At the PBEsol level, CaYSn2 in Amm2 shows a V/N of 28 Å³/atom.
At the r2SCAN+SOC level, rhombohedral Ta3C2 in R-3c, rhombohedral shows a V/N of 13 Å³/atom.
According to SevenNet-0+D3(BJ) (machine-learned potential), monoclinic Y4O4I3Br in Cm, monoclinic has a V/N of 25 Å³/atom.
At the r2SCAN+D3(BJ)-ATM level, tetragonal LaRh2B2O in I4/mmm, tetragonal shows a V/N of 13 Å³/atom.
At the r2SCAN level, alpha-CdSO4 in Pmn21 (at 2 GPa) shows a V/N of 12 Å³/atom. In experiments on CdSO4 (Pmn21) at ambient pressure, the volume is 12.12 Å³/atom (diffraction).
According to HSE06, Al4P3Sb in Pmm2 has a V/N of 22 Å³/atom.
At the PET-OMAD-S (machine-learned potential) level, orthorhombic La2PdCu in Amm2, orthorhombic (remark: doubtful: it relaxed to a cell whose proportions differ from the given one's by over 8%) shows a V/N of 24 Å³/atom.
At the PET-OMat-S (machine-learned potential) level, rhombohedral Ga3B2As5 in R3m, rhombohedral shows a V/N of 20 Å³/atom.